DFT results

Calculations on CsSn2 (No. 164) with PBE yield a mass density of 4.73 g cm⁻³, an E_coh of 2.55 eV/atom and a total density of states (TDOS) at EF of 0.51 per eV per atom.
With HSE06, we obtain for PbF2 (Fm-3m) a calculated band gap of 5.73 eV. As measured, it has a band gap of 5.84 eV (298 K, reflectance).
Calculations on Cu2Si2Tm (112) (No. 139) with r²SCAN yield a work function φ of 4.48 eV.
Calculations on CsLuTe2 (10-11) (No. 164) with r²SCAN+rVV10 yield a surface energy per unit area of 0.42 J m-2.
With r²SCAN+rVV10, we obtain for Ba2LaPt2 (P-3m1) a magnetic moment of 0.00 Bohr magnetons per atom.
Calculations on Pt5Sb2Si (312) (No. 140) with r²SCAN (remark: perhaps lowered by a distortion) yield a surface energy per unit area of 0.29 J m-2.
With optB86b-vdW, we obtain for In3Se2Te2 (No. 164) a layer exfoliation energy of 22.0 meV Å⁻².
Calculations on fcc gold (110) with r²SCAN yield a surface energy per unit area of 1.00 J m-2. In experiments on Au (Fm-3m), the mean surface energy is 1.41 J/m² (near melting point).
With r²SCAN, we obtain for B4Ba2Rh5 (010) (No. 69) a surface energy per unit area of 0.92 J m-2.
Calculations on Ba5Al9H (P1) (no spin) with r²SCAN yield a mass density of 3.94 g cm⁻³, an E_coh of 3.25 eV/atom and a total density of states (TDOS) at EF of 0.433 per eV per atom.
With band alignment (HSE06, as a correction to r²SCAN+rVV10), we obtain for the (100) surface of Cu2Al2SeS3 (Pm) (against: TiO2) a HSE06 conduction band offset relative to rutile TiO2 of 1.87 eV, an energy barrier for hole transfer from rutile-phase TiO2 calculated with HSE06 of -2.86 eV and a HSE06 minimum band offset relative to rutile TiO2 of -2.86 eV.
With r²SCAN, we obtain for HfS5Y2 (No. 62) a mass density of 5.29 g cm⁻³, an energy above the convex hull of competing phases of 12 meV per atom and an E_coh of 5.84 eV/atom.
With r²SCAN, we obtain for Ge2LaPt2 (No. 139) an average volume per atom of 19.7 A^3/atom.
With r²SCAN+rVV10, we obtain for LaO2Tl (No. 164) a ΔEf of -2.57 eV/atom.
Calculations on Pd/Rh(100) (T = 400 K, F = 0.02 ML/s) with PBE hop and exchange barriers with kinetic Monte Carlo yield a fraction of atoms exchanged into the seed layer of 0.0 %.
With r²SCAN, we obtain for thorium(IV) phosphide (No. 220) an average volume per atom of 23.3 A^3/atom. In the lab, it shows a volume of 22.85 Å³/atom (diffraction).